Simulation summary

Crystal, Space group, Case, Theory, Remark, Result, observed
amorphous phosphosilicate with a 1:8 phosphorus-to-silicon atom ratio (represented by Si32P4O74), -, "reaction Si-O + H2 → Si-H + H-O of one molecule with one Si-O bond, attack at the Si of one SiO4 unit, 1.62 Å bond taken as typical, leaving O shared by 2 Si with a bridging angle of 137°", r2SCAN+rVV10, this method missed its lab check on reaction energies; the glass is a bond-switching model, "Gibbs energy of reaction ΔrG (25 °C, all partial pressures 1 bar) 1.64 eV; Gibbs energy of reaction ΔrG (400 °C, all partial pressures 1 bar) 2.13 eV; Gibbs energy of reaction ΔrG (900 °C, all partial pressures 1 bar) 2.79 eV", -
O2 on Se's site in free-standing monolayer InSe, -, -, r2SCAN+rVV10, such values missed their lab check, (0/-2) transition level above the valence band 2.27 eV; (0/-2) transition level below the conduction band -0.20 eV; ε(0/-2) vs. vacuum -4.00 eV, -
β-Si3N4, #176, "O_i–O_N, charge 0, Cs symmetry, atom: the defect's O with the longer distance to its nearest Si, with 2 Si as neighbours", RPBE at r2SCAN's lattice, -, Einstein wavenumber ν̃_E in the stiffest direction with the remaining atoms held fixed 846 1/cm, -
GaN, #186, "inversion boundary (IDB* model) with (10-10) boundary plane, 3% tensile strain normal to the plane, including the work done against the constant normal stress", PBEsol on r2SCAN geometries, not checked against measurements, fault energy per unit area 268 mJ/m², -
polar orthorhombic (Pca21) HfO2 with uncompensated vacancies on 1.56% of the O sites, -, "(111) film at 0% biaxial strain, Hf32O63 cell, uniform polarization reversal with the polar and spacer layers swapping roles", HSE06 on r2SCAN+rVV10 geometries, "not checked against measurements; may be too low, as this method's own top may lie elsewhere; another path to the same state is lower", polarization reversal barrier 63.0 meV per formula unit, -
P in place of one Si atom in the top plane of the Si-terminated C49-TiSi2(021) surface, -, axes a < c < b, rev-vdW-DF2, the real surface would probably be partly covered by its own adatoms, vertical position of P above the clean surface's outermost atoms -0.11 angstrom; off-center displacement of P 0.11 angstrom; distance from the phosphorus atom to its nearest silicon neighbor 2.27 angstrom; distance from the phosphorus atom to its nearest titanium neighbor 2.59 angstrom; Bader charge of the phosphorus atom -1.18 e; largest host-lattice atomic displacement u_max 0.05 angstrom, -
Pb, #225, "(111) face, no reconstruction", RPBE on rescaled PBEsol geometries, not checked against measurements, work function φ 3.6 eV, "work function 3.8 eV ((111) face, 78 K, constant-current STS of field emission resonances)"
hydroxylated m-HfO2(-111) with terminal and bridging OH coverages of 2.3 and 2.3 nm⁻², -, "C atom (in C12H14Hf; bonded to H, 2 C and Hf; one of 8 alike) of the adsorbed product of the step O-H* + O-Hf(MeCp)2(OMe)* → (O)2Hf(MeCp)2* + MeOH (earlier: Hf(MeCp)2Me(OMe) binds at O-H and loses Me as CH4), adsorption density 0.76 nm⁻²", HSE06 ΔSCF on r2SCAN+rVV10 geometries, "its lab check passed, but had no case like this; the product may have lower forms", "C 1s BE (vs. E_vac of the adsorbate-free surface, one-point calibration to experiment) 289.76 eV", -